Simulation summary

At the r2SCAN+rVV10, from the optical spectrum level, 1T-TaS2 (P-3m1) shows a Drude plasma frequency of 4.74 eV. As measured, TaS2 (P63/mmc) has a plasma energy of 2.98 eV (roughly, in the basal plane, from the integrated optical conductivity, on a single crystal).
At the PBEsol, from the optical spectrum level, Al6Si4Sb (R-3c) (wavelength: 350, thickness: 10) shows a Drude plasma frequency of 5.78 eV.
According to r2SCAN, from the optical spectrum, RbAu₃ (No. 189) has a Drude plasma frequency of 6.39 eV.
At the r2SCAN, from the optical spectrum level, LuMgAl (P-62m) shows a Drude plasma frequency of 2.48 eV.
According to PBEsol, from the optical spectrum, Na4AuHg (I422) (wavelength: 633, thickness: 10) has a Drude plasma frequency of 5.78 eV.
According to r2SCAN+rVV10, from the optical spectrum, Zr₂S (No. 194) has a Drude plasma frequency of 3.30 eV.
According to r2SCAN, from the optical spectrum, SrMg₄P (No. 63) has a Drude plasma frequency of 4.13 eV.
At the PBE, from the optical spectrum level, PdPo₂ (No. 164) (wavelength: 633, thickness: 10) shows a Drude plasma frequency of 5.57 eV.
At the r2SCAN+rVV10, from the optical spectrum level, Ba₂Pt (No. 166) shows a Drude plasma frequency of 2.62 eV.
According to r2SCAN, from the optical spectrum, NbSiP (No. 129) has a Drude plasma frequency of 2.68 eV.
According to r2SCAN, from the optical spectrum, CrB-type ThRu has a Drude plasma frequency of 4.23 eV.
At the r2SCAN, from the optical spectrum level, LiNbTe₂ (No. 164) shows a Drude plasma frequency of 2.15 eV.
According to r2SCAN+rVV10, from the optical spectrum, PbBiTe (No. 156) has a Drude plasma frequency of 9.86 eV.
At the PBEsol, from the optical spectrum level, Li₂Sb (No. 189) (wavelength: 555, thickness: 10) shows a Drude plasma frequency of 4.97 eV.
At the r2SCAN, from the optical spectrum level, BaCu2Ge2 (I4/mmm) shows a Drude plasma frequency of 5.19 eV.
According to r2SCAN, from the optical spectrum, MgZnAl (No. 38) has a Drude plasma frequency of 5.86 eV.
According to r2SCAN, from the optical spectrum, LuOs₂Ge₂ (No. 139) has a Drude plasma frequency of 4.31 eV.
At the r2SCAN, from the optical spectrum level, Pt₃Al₄ (No. 123) shows a Drude plasma frequency of 6.81 eV.
According to r2SCAN, from the optical spectrum, SrPt₂Si₂ (No. 139) has a Drude plasma frequency of 5.65 eV.
At the r2SCAN, from the optical spectrum level, PtGe₂ (No. 58) shows a Drude plasma frequency of 4.35 eV.
According to r2SCAN, from the optical spectrum, Au₄Cd (No. 87) has a Drude plasma frequency of 8.66 eV.
According to r2SCAN+rVV10, from the optical spectrum, Na₂InSn (No. 164) has a Drude plasma frequency of 1.91 eV.
At the PBE, from the optical spectrum level, ordered Mg₂.₅Hg₀.₅Ga₁.₅Al₀.₅ (No. 160) (wavelength: 800, thickness: 10) shows a Drude plasma frequency of 8.61 eV.
At the r2SCAN, from the optical spectrum level, Ca₂Al₃Si (No. 166) shows a Drude plasma frequency of 4.97 eV.